crystal	space group	case	functional	remark	result	measured
wurtzite ZnSe	P63mc	+3% uniaxial strain along [1-100]	r2SCAN meta-GGA	-	energy relative to the unstrained cell 5.036 meV/atom; uniaxial stress, positive in tension 2.392 GPa	-
AsTe₂	P-3m1	-	HSE06 hybrid DFT	-	volume 27 Å³/atom	-
Co2GaGe	Fm-3m	+1.5% biaxial strain in the (001) plane	WC	-	calculated band gap 0.0 eV	-
Zr₂RuSi₂	Immm	under uniaxial strain of +1% in the [001] direction	DFT (PBEsol)	-	lowest optical phonon at the zone centre (negative if imaginary) 144.9 cm⁻¹	-
L12 Mn₃Ge	Pm-3m	(001) plane strained biaxially by +2%	DFT-LDA	-	density of states within about 0.2 eV of the Fermi level 1.112 states/eV per atom; mean Fermi velocity 1.942 10⁵ m/s; spin polarisation near the Fermi level 62.11 %; largest spin moment on one atom 1.614 μB; energy relative to the unstrained cell 2.620 meV/atom; mean in-plane stress, positive in tension 1.657 GPa	unstrained Mn3Ge (Pm-3m): ordered moment = 0.87 μB (powder, for Mn, saturation magnetisation per Mn)
BaSiF₆	R-3m	under uniaxial strain of +3% in the [0001] direction	r²SCAN+SOC	-	volume 13 Å³/atom	unstrained BaSiF6 (R-3m): volume = 13.08 Å³/atom (diffraction)
LiAuH2	R-3m	-3% uniaxial strain along [11-20]	DFT-LDA	-	energy relative to the unstrained cell 1.647 meV/atom; uniaxial stress, positive in tension -1.664 GPa	-
BaSrLa4Mg2O10	I422	-	SevenNet-l3i5+D3(BJ) (machine-learned potential)	-	shear modulus (Hill average) 58.00 GPa; Young's modulus (Hill average) 147.4 GPa; elastic constant C11 181.1 GPa; elastic constant C12 66.18 GPa; elastic constant C13 69.00 GPa; elastic constant C33 194.8 GPa	-
Sc₂SnSb	R-3m	-	SevenNet-0 (machine-learned potential)	doubtful: it relaxed to a cell whose proportions differ from the given one's by over 8%	elastic constant C44 31.55 GPa; Poisson's ratio (Hill average) 0.402; longitudinal speed of sound in a polycrystal 3.803 km/s; transverse speed of sound in a polycrystal 1.540 km/s; elastic Debye temperature 177.0 K	-
CdHfF₆	Fm-3m	under 16 GPa	HISS	-	calculated smallest direct gap 9.828 eV	-
Y3AgAl3Ge2	P-62m	-	r2SCAN meta-GGA	-	density of states within about 0.2 eV of the Fermi level 0.413 states/eV per atom	-
RuIr₇	Fm-3m	-	HSE06 hybrid DFT	-	volume 14 Å³/atom	-
Na₂SrPbI₆	R3	-	r²SCAN+SOC	-	hole mass (harmonic mean over directions) 1.538 m_e	-
Sc₂InSe	R3m	-	DFT (PBEsol)	-	elastic Debye temperature 322.8 K	-
Li2CaSi	F-43m	-	B3PW91	-	calculated band gap 1.1 eV	-
Ti₂ZnN MAX phase	-	(0001) plane strained biaxially by -1%	PET-MAD-S 1.6 (machine-learned potential)	-	lowest optical phonon at the zone centre (negative if imaginary) 76.65 cm⁻¹	-
TeO3	R-3c	-1.5% uniaxial strain along [0001]	PET-OMAD-S (machine-learned potential)	-	mean lattice thermal conductivity at 300 K 44.09 W/(m K); lattice thermal conductivity across the c axis at 300 K 38.26 W/(m K); lattice thermal conductivity along the c axis at 300 K 55.73 W/(m K); mean lattice thermal conductivity at 300 K with a single isotope of each element 45.84 W/(m K)	-
Zr₂Ni₄ZnAl	P-3m1	-	r2SCAN meta-GGA	-	resistivity from phonons at 300 K (in the basal plane) 24.24 μΩ cm; resistivity from phonons at 300 K (along c) 27.02 μΩ cm; electron-phonon coupling constant λ 0.441; electrons' mean free path at 300 K 4.640 nm	-
KLi₂As	R-3m	-	HSE06 hybrid DFT	-	calculated smallest direct gap 1.080 eV; hole mass (harmonic mean over directions) 0.385 m_e	-
K2PtAs2	Cmcm	-	B1WC	-	calculated smallest direct gap 1.376 eV	-
TiTaCr₄	F-43m	-	r2SCAN meta-GGA	-	lowest optical phonon at the zone centre (negative if imaginary) 178.6 cm⁻¹	-
Ga₇P₄As₃	R3m	-	r2SCAN meta-GGA	-	calculated smallest direct gap 1.553 eV	-
HfTaMo2C4	Cmmm	-	DFT (PBEsol)	-	formation energy -0.4 eV/atom	-
Pb₄HgS₂Se₃	R3m	-	r2SCAN meta-GGA	-	formation energy -0.4 eV/atom	-
LaNiSi	I41md	-	MACE-MPA-0 (machine-learned potential)	-	volume 21 Å³/atom	-
RuCuAl₂	P6₃mc	-	LAK	-	volume 15 Å³/atom	-
KNa₂POS₃	Cm	(001) plane strained biaxially by +1.5%	MACE-MPA-0 (machine-learned potential)	-	energy relative to the unstrained cell 0.872 meV/atom; mean in-plane stress, positive in tension 0.394 GPa	-
MgLa₂O₄	Imma	-	BEEF-vdW	doubtful	hole mass (harmonic mean over directions) 1.348 m_e	-
TaMoCN	Imm2	-	rMS-RPBEl	-	density of states within about 0.2 eV of the Fermi level 0.053 states/eV per atom	-
HgAt2	P42/nmc	-	PET-MAD-S 1.6+D3(BJ) (machine-learned potential)	-	elastic constant C44 3.19 GPa; Poisson's ratio (Hill average) 0.402	-
LaIrZn	P-6m2	under uniaxial strain of +1.6% in the [1-100] direction	PET-MAD-S 1.6 (machine-learned potential)	-	energy relative to the unstrained cell -0.937 meV/atom; uniaxial stress, positive in tension -0.858 GPa	-
MgZn₄S₃Se₂	R3m	uniaxial ε_[1-100] = +3.6%, ε⊥ = 0	DFT (PBEsol)	-	lowest optical phonon at the zone centre (negative if imaginary) 38.85 cm⁻¹; mean electronic relative permittivity 6.155; long-wavelength refractive index (mean over directions) 2.481	-